Calculated properties

1. LiSn2As2 (R-3m): B3LYP atomic volume 25.8 A^3/atom
2. karrooite (MgTi2O5) (Cmcm, #63): r2SCANh bulk modulus B 184 GPa [lab value: bulk modulus 165 GPa (karrooite (pseudobrookite type), ordered cations, K' fixed at 4, high-pressure X-ray diffraction)]
3. cubic CsPbCl3 (Pm-3m, #221), structure relaxed with r2SCAN+rVV10: DD-r2SCANH with spin-orbit coupling calculated E_gap 2.34 eV
4. cubic Mg1 O1 (Fm-3m, #225): BLYP atomic volume 9.8 A^3/atom [lab value: volume 9.35 Å³/atom (300 K, diffraction)]